First-principles data

InAlI₄ (I4̄2m) by HSE06+D3 → magnetic moment per atom 0.00 μ_B/atom
SnB₂O₃F₂ (P31m) by r²SCAN+rVV10 → calculated bandgap 4.99 eV; vs experiment: band gap = 5.1 eV (powder, UV-vis reflectance)
double perovskite Ba2ScTaO6 (Fm-3m) by r2SCAN → compression modulus 163 GPa
Re₂PI₃ (P2₁) by r²SCAN+rVV10 → E_form 0.02 eV atom⁻¹
Mg₂Ir₅B₂As (P4/mbm) by r2SCAN → V/N 13.1 Å³ per atom
Y₃ThP₄ (Pm3̄m), species: H2O by r2SCAN → exothermicity of the H₂O uptake reaction 2.50 eV per molecule, first-step H₂O uptake by mass 1.2 %
cubic Laves phase ThIr₂ by PBE → V/N 19.1 Å³ per atom; vs experiment: volume = 18.60 Å³/atom (diffraction)
LaUSe₂ (R3̄m) by r2SCAN (remark: the magnetic order is undecided) → magnetic moment per atom 0.80 μ_B/atom